r2SCAN predicts that Zr2PdAu3 in P4mm has a lattice constant a of 3.552 Å, a lattice constant c of 8.715 Å, a ρ of 13.29 g/cc and an average nearest-neighbor distance of 2.867 Å.
r2SCAN predicts that CuIn6Sb2 in P-62m has a lattice constant a of 7.848 Å, a lattice constant c of 4.305 Å, a ρ of 7.203 g/cc and an average nearest-neighbor distance of 2.919 Å.
HSE06 gives hanawaltite (Hg7O3Cl2) (-1% equibiaxial strain in (001)) a lattice constant a of 6.493 Å, a lattice constant b of 11.66 Å, a lattice constant c of 14.97 Å, a ρ of 8.921 g/cc, an average nearest-neighbor distance of 2.226 Å and a smallest first-neighbour distance of oxygen of 2.023 Å. When Hg7O3Cl2 (Pbcm) is measured, a = 6.471, b = 11.796, c = 13.89 Å (diffraction, on the paper's own axes).
PBEsol gives CaTeO3 in P21/c a lattice constant a of 6.433 Å, a lattice constant b of 6.908 Å, a lattice constant c of 8.384 Å, a ρ of 4.769 g/cc, an average nearest-neighbor distance of 1.991 Å and a conventional unit-cell parameter β of 126.3 deg.
r2SCAN predicts that Sr4TiCoO8 in Cmmm (external pressure of 4 GPa) (remark: doubtful: the cell may not be fully relaxed) has a lattice constant a of 5.359 Å, a lattice constant b of 12.41 Å, a lattice constant c of 5.354 Å, a smallest first-neighbour distance of cobalt of 1.860 Å and a longest Co–neighbour distance in the first coordination sphere of 1.914 Å.
r2SCAN gives AgCuPS4 in I-4 (+1.5% equibiaxial strain in (001)) a lattice constant a of 6.009 Å, a lattice constant c of 8.409 Å, a ρ of 3.616 g/cc, an average nearest-neighbor distance of 2.148 Å, a smallest first-neighbour distance of phosphorus of 2.046 Å and a longest P–neighbour distance in the first coordination sphere of 2.046 Å.
r2SCAN gives Ni4B3 in Pnma a lattice constant a of 11.84 Å, a lattice constant b of 2.979 Å, a lattice constant c of 6.515 Å, a ρ of 7.720 g/cc, an average nearest-neighbor distance of 1.985 Å and a smallest first-neighbour distance of nickel of 2.009 Å. Measurements on Ni4B3 (Pnma) find a = 11.954, b = 2.982, c = 6.568 Å (diffraction, on the paper's own axes) and a density of 7.55 g/cm³ (o-Ni4B3, orthorhombic).
HSE06+D3 predicts that Ca2PbCl6 in P-31m has a lattice constant a of 7.259 Å, a lattice constant c of 5.893 Å, a ρ of 3.088 g/cc, an average nearest-neighbor distance of 2.774 Å, a smallest first-neighbour distance of calcium of 2.759 Å and a longest Ca–neighbour distance in the first coordination sphere of 2.759 Å.